Crystal; Symmetry; System; Functional; Calculated direct gap Eg,dir [eV]; expt.
SnTiS4; No. 82; on the lattice of ZrSnS4; HSE03; 1.965; -
zinc-blende cadmium sulfide; No. 216; +2.25% biaxial strain in the (110) plane, other dimensions held; HSE06@PBE; 1.867; unstrained CdS (cubic, F-43m): band gap = 2.5 eV (direct)
zinc-blende ZnS; No. 216; +2% uniaxial strain along [110]; PBE+D4+U; 2.536; unstrained ZnS (sphalerite, F-43m): band gap = 3.6 eV (at Γ)
cubic diamond (carbon); -; +0.8% uniaxial strain along [001]; GW (G₀W₀@PBE); 7.281; unstrained C (diamond, Fd-3m): smallest direct gap = 7.3 eV
β-cristobalite SiO2; I-42d; -4.5% biaxial strain in the (110) plane, other dimensions held; DFT-LDA; 6.046; unstrained SiO2 (P42/mnm): optical gap = 8.75 eV (single crystal, 290 K, optical absorption threshold)
MgO (magnesium oxide); -; -1% biaxial strain in the (001) plane; HSE06 hybrid DFT; 6.544; unstrained MgO (Fm-3m): band gap = 7.8 eV
RbLiS; P4/nmm; -; PBEsol0; 4.698; -
LuRbS2; No. 166; on the lattice of KLuS2; DFT (PBE); 2.972; -
cubic BaF2; Fm-3m; at 4 GPa; DFT-LDA; 6.981; BaF2 (Fm-3m) at ambient pressure: smallest direct gap = 11.0 eV (far-UV reflectance)
otavite (cadmium carbonate); -; -; HSE06@PBE; 5.474; -
1T-tin disulfide; -; -; DFT-LDA; 1.450; smallest direct gap = 2.88 eV (CdI2 type, single crystal, forbidden direct transitions, optical absorption)
LiZnN (lithium zinc nitride); No. 216; +1.5% biaxial strain in the (111) plane; DFT (PBEsol); 0.554; unstrained LiZnN (F-43m): band gap = 1.98 eV (photoacoustic spectroscopy)